At the r2SCAN+rVV10 level, Y2Ag3ScTe6 [C2/m] (remark: has imaginary modes; without LO-TO splitting) shows a highest zone-center phonon frequency of 206 cm⁻¹.

At the r²SCAN level, Dy2OS2 [Pnma] (remark: without LO-TO splitting) shows a highest zone-center phonon frequency of 537 cm⁻¹.

According to r²SCAN, Cr4SnSe8 [R-3m] (remark: without LO-TO splitting) has a highest zone-center phonon frequency of 264 cm⁻¹.

At the r²SCAN level, Sc2Co3Si [P63/mmc] (remark: without LO-TO splitting) shows a highest zone-center phonon frequency of 361 cm⁻¹.

According to r2SCAN+rVV10, Cs2SiAs2 [Ibam] (remark: without LO-TO splitting) has a highest zone-center phonon frequency of 409 cm⁻¹.

At the r2SCAN+U level, AgNiCoF6 [C2/c] (remark: without LO-TO splitting) shows a highest zone-center phonon frequency of 485 cm⁻¹.

According to r²SCAN, MgZnS2 [Pmn21] (remark: without LO-TO splitting) has a highest zone-center phonon frequency of 353 cm⁻¹.

According to r²SCAN, Mn2GaCr3S8 [R-3m] (remark: without LO-TO splitting) has a highest zone-center phonon frequency of 372 cm⁻¹.

At the r²SCAN level, In4SnS8 [R3m] (remark: without LO-TO splitting) shows a highest zone-center phonon frequency of 351 cm⁻¹.

At the r²SCAN level, PbTiO3 [R-3c] (remark: has imaginary modes; without LO-TO splitting) shows a highest zone-center phonon frequency of 800 cm⁻¹. In experiments on PbTiO3 (tetragonal perovskite, P4mm), the highest zone-centre phonon is 626.8 cm⁻¹ (ceramic, 300 K, unpolarised Raman).

According to r²SCAN, Na2TiF6 [P321] (remark: without LO-TO splitting) has a highest zone-center phonon frequency of 634 cm⁻¹.

According to r2SCAN+rVV10, Ba6TeS4 [Cmcm] (remark: without LO-TO splitting) has a highest zone-center phonon frequency of 219 cm⁻¹.

At the r2SCAN+U level, BiVO3 [P21/c] (remark: without LO-TO splitting) shows a highest zone-center phonon frequency of 624 cm⁻¹.

According to r2SCAN+U, NiSb(PO4)2 [P21/m] (remark: has imaginary modes; without LO-TO splitting) has a highest zone-center phonon frequency of 1215 cm⁻¹.

According to r²SCAN, Ba2NbWN5 [Cmc21] (remark: without LO-TO splitting) has a highest zone-center phonon frequency of 947 cm⁻¹.

At the r²SCAN level, BaEu2ZnO5 [Pnma] (remark: without LO-TO splitting) shows a highest zone-center phonon frequency of 564 cm⁻¹.

According to r²SCAN, Pb7Br2F12 [P-6] (remark: has imaginary modes; without LO-TO splitting) has a highest zone-center phonon frequency of 351 cm⁻¹.

At the r2SCAN+rVV10 level, SrIn2P2 [P63/mmc] (remark: without LO-TO splitting) shows a highest zone-center phonon frequency of 288 cm⁻¹.

At the r²SCAN level, Ni5Ir [P-62m] (remark: without LO-TO splitting) shows a highest zone-center phonon frequency of 274 cm⁻¹.

At the r²SCAN level, SnB4S7 [Pmn21] (remark: without LO-TO splitting) shows a highest zone-center phonon frequency of 773 cm⁻¹.

At the r²SCAN level, Nd4Cu2O7 [C2/m] (remark: without LO-TO splitting) shows a highest zone-center phonon frequency of 629 cm⁻¹.

At the r²SCAN level, Li5AlS4 [P21/m] (remark: without LO-TO splitting) shows a highest zone-center phonon frequency of 482 cm⁻¹.

At the r²SCAN level, ThTc2 [P63/mmc] (remark: without LO-TO splitting) shows a highest zone-center phonon frequency of 256 cm⁻¹.

At the r²SCAN level, Hf2Pd2GaSb [I-42d] (remark: without LO-TO splitting) shows a highest zone-center phonon frequency of 211 cm⁻¹.